tetragonal Rb₂CaMgSb₂ (space group P4̄m2)
functional: PET-MAD-S 1.6 (machine-learned potential)
lowest ω_opt(Γ) (< 0 if imaginary): 59.29 cm⁻¹

tetragonal Nb₅WCo₄ (space group P4/mmm), +1.5% strain along the [001] axis, no transverse cell relaxation
functional: DFT-r2SCAN
mean density of states in a window of roughly ±0.2 eV centred on E_F: 1.112 states/eV per atom
strain-induced change in total energy: 3.657 meV/atom
uniaxial stress (tension positive): 4.952 GPa

trigonal ScAgSe₂ (space group P3̄m1), biaxially strained by +1.5% in the (101̄0) plane
functional: DFT-HSE06
cell parameter along the c axis: 6.774 angstrom
mass density: 5.785 g/cc
mean nearest-neighbour distance: 2.748 angstrom
minimum first-shell distance around Ag: 2.843 angstrom
longest Ag–X distance (X = first-shell neighbor): 2.948 angstrom
strain perpendicular to the (101̄0) plane: -1.253 %
experimental value: unstrained ScAgSe2 (orthorhombic, AgErSe2 type, P212121): density = 5.33 g/cm³ (X-ray density)

trigonal Hg₃Zn₅S₇Se (space group P3m1)
functional: DFT-PBEsol
calculated band gap: 0.35 eV

MgHg2S3 (space group Cc)
functional: PET-OMat-S (machine-learned potential)
ΔE_f: -0.55 eV/atom

rhombohedral Co₃PO₇ (space group R3m)
functional: SevenNet-0 (machine-learned potential)
remark: not the ground state
Voigt–Reuss–Hill shear modulus: 18.75 GPa
isotropic Young's modulus in the Voigt–Reuss–Hill (VRH) scheme: 51.42 GPa
single-crystal elastic constant C11: 89.82 GPa
single-crystal elastic constant C12: 51.34 GPa
single-crystal elastic constant C13: 50.25 GPa
single-crystal elastic constant C33: 117.4 GPa

monoclinic RuO₂ (space group C2/m)
functional: DFT-r2SCAN
elastic Debye temperature θ_D: 466.1 K
experimental value: RuO2 (P42/mnm): Debye temperature = 587 K (single crystal, calorimetric, T^3 term of specific heat)

tetragonal Ba₂Sc₂O₅ (space group P4/mmm), at 6 GPa
functional: DFT-r2SCAN
average electron effective mass: 0.71 m_e

monoclinic Hf₂ZrTiSe₈ (space group P2), biaxially strained by -0.8% in the (100) plane
functional: rev-vdW-DF2
volume: 23.8 A^3/atom

orthorhombic Ba₂ZnSn (space group Imm2)
functional: DFT-r2SCAN
remark: doubtful
mean density of states in a window of roughly ±0.2 eV centred on E_F: 0.725 states/eV per atom

TiCu2Al (space group P63/mmc), -0.75% biaxial strain in the (0001) plane
functional: DFT-r2SCAN
lattice constant a: 4.077 angstrom
cell parameter along the c axis: 7.628 angstrom
mass density: 6.107 g/cc
mean nearest-neighbour distance: 2.484 angstrom
minimum first-shell distance around Al: 2.450 angstrom
longest Al–X distance (X = first-shell neighbor): 2.450 angstrom

orthorhombic Pb₄SSeTe₂ (space group Fmmm)
functional: DFT-PBEsol
volume: 30.2 A^3/atom

cubic Ti₄Co₃IrAs₄ (space group P4̄3m)
functional: DFT-HSE06
ΔE_f: -0.88 eV/atom

trigonal Ru₃Pt₂Ni (space group P3m1)
functional: SevenNet-l3i5 (machine-learned potential)
Voigt–Reuss–Hill shear modulus: 68.36 GPa
isotropic Young's modulus in the Voigt–Reuss–Hill (VRH) scheme: 189.0 GPa
single-crystal elastic constant C11: 362.2 GPa
single-crystal elastic constant C12: 229.5 GPa
single-crystal elastic constant C13: 206.1 GPa
single-crystal elastic constant C33: 402.9 GPa

monoclinic Na₃Mn₂BiO₆ (space group C2)
functional: WC
calculated E_g^dir: 1.106 eV

monoclinic C₁₀H₂₄N₂NiO₆ (space group C2), at 2 GPa
functional: PBEsol+DMFT
maximum long-time d-shell magnetic moment in the paramagnetic phase: 1.850 μB
max. instantaneous d moment: 1.891 μB

monoclinic Mg₂Cd₃ZnS₆ (space group P2/m)
functional: DFT-PBEsol
ΔE_f: -0.82 eV/atom

orthorhombic Nb₂CoIr (space group Pmn2₁), biaxially strained by -4.5% in the (010) plane
functional: DFT-PBEsol
volume: 15.2 A^3/atom

monoclinic H₆InGaN₂F₆ (space group Cm), biaxially strained by -1% in the (001) plane
functional: mBJ
average electron effective mass: 0.69 m_e

ZrW2MoSe3S5 (space group Pm), +0.5% uniaxial strain along [100]
functional: GFN1-xTB (tight binding)
remark: doubtful: it relaxed to a cell whose proportions differ from the given one's by over 8%
strain-induced change in total energy: 0.146 meV/atom
uniaxial stress (tension positive): 0.581 GPa

omega-phase Ti, applied [112̄0]–[11̄00] shear of +1.2%
functional: DFT-r2SCAN
mean density of states in a window of roughly ±0.2 eV centred on E_F: 0.843 states/eV per atom
⟨v_F⟩: 2.160 10⁵ m/s
strain-induced change in total energy: 0.504 meV/atom
τ: 0.781 GPa

NiFeCo6 (space group Cmmm)
functional: PET-OMat-S (machine-learned potential)
volume: 11.0 A^3/atom

cubic Ga₄As₃P (space group P4̄3m)
functional: TASK
calculated E_g^dir: 1.983 eV
experimental value: Ga4As3P (alloy, F-43m): band gap = 1.72 eV (film, photoluminescence)

monoclinic FeTaNbO₆ (space group Cm), 120° spiral spin structure
functional: DFT-PBEsol
net spin moment: 0.00 μ_B/atom